Simulation summary

Task: estimate the MACE-MPA-0 (machine-learned potential) result for ScLaSi2O7 in C2.
Answer: compression modulus 133 GPa

Q: What does LDA give for Ga2Se2Te in R-3m?
A: The compression modulus is 50 GPa.

Q: What does PBEsol give for hcp Ag in P63/mmc?
A: The compression modulus is 117 GPa.
Measurements on Ag (Fm-3m) find a bulk modulus of 101 GPa.

Q: What does revPBE give for Cd4TeSeS2 in Cm?
A: The compression modulus is 41 GPa.

Task: estimate the r2SCAN result for B1 indium nitride.
Answer: compression modulus 189 GPa
Experimentally, it has a bulk modulus of 170 GPa (rocksalt).

Task: estimate the SevenNet-l3i5 (machine-learned potential) result for Hf3W3Si2C4 in P3m1.
Answer: compression modulus 216 GPa

Q: What does PBE give for L12 NbRu3 in Pm-3m?
A: The compression modulus is 272 GPa.

Task: estimate the r2SCAN result for cubic strontium disilicide.
Answer: compression modulus 63 GPa
When SrSi2 (P4132) is measured, the bulk modulus is 50.3 GPa (SrSi2 type).

Task: estimate the PET-OMat-S (machine-learned potential) result for fluorite ceria.
Answer: compression modulus 174 GPa
In experiments on it, the bulk modulus is 230 GPa (cerianite, powder, isothermal, K' assumed 4, diamond anvil cell XRD).

Task: estimate the PET-OMat-S (machine-learned potential) result for the aluminum scandium gallium nitride AlScGaN3 in P3m1.
Answer: compression modulus 214 GPa

Q: What does PET-OMat-S (machine-learned potential) give for the yttrium scandium nitride YScN2 in C2/m?
A: The compression modulus is 168 GPa.

Q: What does MACE-MPA-0+D3(BJ) (machine-learned potential) give for Cd4HgTe5 in Cm?
A: The compression modulus is 39 GPa.